Calculated properties

When Sr2Co3O5 [Immm] is calculated with DFT-PBEsol, the min. optical phonon freq. at Γ (imag. as negative) is 57.69 1/cm. When In3Al3P5As [Cm] is calculated with DFT-r2SCAN, the harmonic average of the effective mass of holes over crystal directions is 0.339 m_e. When CdIn4Sb4S [R3m] is calculated with PET-OMAD-S (machine-learned potential), the Hill shear modulus is 18.92 GPa, the E_VRH is 49.27 GPa, the elastic constant C11 is 69.80 GPa, the elastic constant C12 is 26.37 GPa, the elastic constant C13 is 25.40 GPa and the elastic constant C33 is 79.59 GPa. We ran DFT-r2SCAN on ZrIr2Zn [Fm-3m] (constrained to the ZrCu2Zn lattice) and found that its average nearest-neighbour interatomic distance is 2.668 Å and its average nearest-neighbor distance at the 8-coordinate Ir site is 2.668 Å. We ran DFT-PBEsol on infinite-layer LaNiO2 (-2.4% biaxial strain parallel to (001)) and found that its min. optical phonon freq. at Γ (imag. as negative) is 97.86 1/cm. We ran DFT-PBEsol on MgY2SnN4 [I-42m] and found that its Debye temperature Θ_D from the average sound velocity is 347.2 K. We ran DFT-HSE06 on Sr4TeSe3 [R-3m] and found that its calculated direct band gap is 3.171 eV. When MgBeGeSiAs4 [I-4] (constrained to the MnBeGeSiAs4 lattice) is calculated with SevenNet-0 (machine-learned potential) (remark: without LO-TO splitting), the highest phonon wavenumber at q = 0 (without LO–TO splitting) is 469 1/cm. We ran HISS on TaWAl [Fmm2] and found that its electronic density of states near the Fermi level (within about 0.2 eV) is 0.264 states/eV per atom. In the lab, ZnIn2Se4 (I-4) shows a volume of 26.60 Å³/atom (diffraction). When ZnIn2Se4 [P-42m] is calculated with DFT-PBEsol, the volume per atom is 26.5 Å^3/atom. We ran PET-MAD-S 1.6 (machine-learned potential) on CaAuAl [P-62m] and found that its bulk modulus B_0 is 64 GPa. When In2Ga2N3Sb [R3m] is calculated with DFT (LDA), the volume per atom is 16.8 Å^3/atom. We ran HISS on CaAg2In [Fm-3m] (remark: doubtful) and found that its mean carrier speed at the Fermi energy is 9.625 10⁵ m/s. When Sr6SiGeO2 [Imm2] (at p = 1.5 GPa) is calculated with DFT-r2SCAN (remark: without LO-TO splitting), the highest phonon wavenumber at q = 0 (without LO–TO splitting) is 367 1/cm. We ran N12 on La4BiAsSb2 [P2/m] and found that its volume per atom is 32.7 Å^3/atom. We ran DFT-r2SCAN on La4Sn3PbO4 [I4mm] and found that its volume per atom is 23.7 Å^3/atom. We ran HISS on Sc3Ni2Ga [P4/mmm] and found that its volume per atom is 16.7 Å^3/atom. Experimentally, AlSb (F-43m) has a volume of 28.86 Å³/atom (diffraction). We ran DFT-PBEsol on wurtzite AlSb [P63mc] and found that its volume per atom is 29.3 Å^3/atom. We ran DFT-PBEsol on K4ZnSb2 [R-3m] (+2% biaxial strain parallel to (10-10)) (remark: doubtful) and found that its mean electronic dielectric constant ε_∞ is 5.316 and its orientationally averaged refractive index in the long-wavelength limit is 2.306. When Zn4Cu [I4/mmm] (constrained to the Pt4Cu lattice) is calculated with DFT-HSE06, the calculated electronic band gap is 0.00 eV. When FeCo3B2 [Fmm2] is calculated with HSEsol, the calculated electronic band gap is 0.00 eV. When Al5P3Sb2 [R3m] is calculated with PET-MAD-S 1.6 (machine-learned potential) (remark: without LO-TO splitting), the highest phonon wavenumber at q = 0 (without LO–TO splitting) is 449 1/cm. We ran DFT-PBEsol on Fe2Pt2Al [C2/m] and found that its net spin moment is 1.11 μ_B/atom. Measurements on YPO4 (I41/amd) find an optical gap of 8.55 eV (powder, 7 K, exciton peak in VUV luminescence excitation spectrum). When xenotime YPO4 is calculated with GW (G0W0@r2SCAN), the calculated electronic band gap is 8.75 eV.